Calculated properties

* O₅SnTh₂ (space group P3̄m1): DFT (r2SCAN) E_form -3.43 eV/atom
* TaNbCu2Al2 (space group Amm2): DFT (r2SCAN) E_form -0.31 eV/atom
* AgClKRbSe (space group P4/nmm): a fit to the RPA's screening (on r²SCAN's bands) reciprocal screening length 1.19 Å⁻¹
* CuMg₄O₅ (space group C2): r²SCAN+U site magnetic moment (max.) 0.66 μ_B, μ_0M 0.00 T, min(E_non-FM) − E_FM -22 meV per magnetic atom
* Li2MgHfO4 (space group P-4m2): DFT (r2SCAN) calculated density 5.90 g/cc, energy above the lowest-energy combination of other phases 12 meV/atom, cohesive energy 5.81 eV/atom
* Li2PoO4 (space group P4122): hybrid DFT (HSE06) computed band gap E_g 2.59 eV
* Au₂Y (space group I4/mmm), (1 1 2) facet: r²SCAN+rVV10 γ_surf 1.45 J/m2
* Ta2SiTe4 (space group P-1): r²SCAN+rVV10 E_form -0.45 eV/atom
* stannite CuInSe₄Zn₂: hybrid DFT (HSE06) net magnetization 0.00 Bohr magnetons per atom
* InGaTe2 (space group C2/c): the study of doping limits (r²SCAN+rVV10, against HSE06's band edges) VBM-referenced Fermi energy at the hole-doping limit -0.94 eV
* GeRuSm₂ (space group Amm2), (0 0 1) facet: DFT (r2SCAN) γ_surf 0.94 J/m2
* ordered Mg₀.₅Cd₀.₂₅Zn₀.₂₅Te (space group I4̄), carriers: holes: hybrid DFT (HSE06) HSE06 hole effective mass along the lightest direction 0.66 m₀, HSE06 hole effective mass along the heaviest direction 0.71 m₀, assured hole DOS mass m_dh calculated with the HSE06 hybrid functional 0.94 m₀, hole Fermi surface complexity factor (HSE06) 1.6, assured N_v*K* for holes (HSE06) 1.6, minimum vertical separation between the two highest valence bands near the VBM (HSE06) 0.01 eV
* D022 Al₃Nb (space group I4/mmm): r²SCAN+rVV10 incompressibility 138 GPa
* Cu₃GaNi₁₂V₄ (space group P2₁/m), (0 0 1) facet: DFT (r2SCAN) γ_surf 1.28 J/m2
* Mg8MoSn7Sb15I (space group P1), element: Sn: r²SCAN+rVV10 range of ¹¹⁹Sn Mössbauer isomer shifts across sites 0.54 mm/s, ΔE_Q(¹¹⁹Sn) 0.86 mm/s
* Mo₂O₁₂V₂W (space group P2₁/c), (0 0 1) facet: r²SCAN+rVV10 γ_surf 0.51 J/m2
* FHInN (space group Pca2₁): HSE06+D3 computed band gap E_g 2.28 eV
* Sm2SiO4(SeO4) (space group P-1): r²SCAN+rVV10 average volume per atom 12.4 Å³ per atom
* TiCr2B4 (space group Immm): DFT (r2SCAN) average volume per atom 8.5 Å³ per atom
* FeTi2O5 (space group Cmcm): r²SCAN+U average volume per atom 11.6 Å³ per atom [experiment: volume = 11.62 Å³/atom (diffraction)]
* ordered CuAlTe₁.₅Se₀.₅ (space group P222₁): hybrid DFT (HSE06) net magnetization 0.00 Bohr magnetons per atom
* Nb4P2N3 (space group P-3m1): DFT (r2SCAN) net magnetization 0.00 Bohr magnetons per atom
* BaF₆Os (space group R3̄), (112̄0) facet, slab: large: the study of adsorption in HSE06+D4 (starting from r²SCAN's structures) ΔE_ads of H (HSE06-D4) 0.16 eV
* Ac₃AgSe₇Si (space group P6₃): r²SCAN+rVV10 incompressibility 56 GPa